First-principles data

When Li4Mg (R-3m) is calculated with r2SCAN, the G-modulus is 9 GPa and the E-modulus is 23 GPa. In experiments on Li4Mg (alloy, Im-3m), the shear modulus is 6.6 GPa (298 K, Hill average of elastic constants measured by nanoindentation) and the Young's modulus is 17.8 GPa (298 K, Hill average of elastic constants measured by nanoindentation).

When GaZr<sub>7</sub>Mo<sub>8</sub>O<sub>32</sub> (C2) is calculated with r²SCAN+U, the atomic volume is 10.5 Å³/atom.

When Sc<sub>4</sub>BiS<sub>2</sub> (P6<sub>3</sub>/mmc) is calculated with r²SCAN+rVV10, the atomic volume is 21.1 Å³/atom.

We ran r²SCAN+rVV10 on CeRu2CP (Cmcm) and found that its G-modulus is 86 GPa and its E-modulus is 225 GPa.

When Sc3PtSi3 (Pnma) is calculated with r2SCAN, the average energy of a set of vacancies is 1.83 eV.

When ZnBeSi<sub>2</sub>N<sub>4</sub> (I-4) is calculated with HSE06, the calculated energy gap is 4.77 eV.

When Nb<sub>15</sub>PbB<sub>16</sub> (Cmm2) is calculated with r2SCAN, the G-modulus is 176 GPa and the E-modulus is 428 GPa.

When Hf<sub>2</sub>ZrSb (I-4) is calculated with r2SCAN, the magnetic moment per atom is 0.00 μ_B/atom.

When Mo<sub>4</sub>(P<sub>4</sub>O<sub>13</sub>)(PO<sub>4</sub>)(P<sub>2</sub>O<sub>7</sub>) (P-1) is calculated with r²SCAN+U, the bulk modulus is 90 GPa.

We ran an optimally tuned hybrid (PBE-based) on Cu<sub>2</sub>Al<sub>2</sub>TeS<sub>3</sub> (C2) and found that its tuned short-range Fock exchange fraction α is 25.8 % and its ⟨r²⟩ − ⟨r⟩² of the Wannier function used for tuning is 4.74 Å².

We ran r2SCAN on RaTiO<sub>3</sub> (R3m) and found that its ion-clamped dielectric constant (r²SCAN) is 5.04.

When a dilute Rh solute in Sc3Hf5N8 (R-3m) is calculated with r2SCAN, the Rh solution enthalpy is 2.38 eV, the solution enthalpy ΔH<sub>sol</sub> of Rh at the solid solubility limit is 2.89 eV and the Rh solute misfit volume ΔV is 0.1 Å^3.

We ran r2SCAN on Zn<sub>6</sub>Au<sub>6</sub>Tb (Immm) and found that its G-modulus is 24 GPa and its E-modulus is 68 GPa.

We ran r²SCAN+rVV10 on Mg2Au3 (I4/mmm) and found that its calculated energy gap is 0.00 eV.

We ran r²SCAN+U on Cu3Co3Te2O12 (I213) and found that its calculated energy gap is 1.66 eV.

We ran r²SCAN+rVV10 on antiperovskite La<sub>3</sub>InC and found that its G-modulus is 39 GPa and its E-modulus is 97 GPa.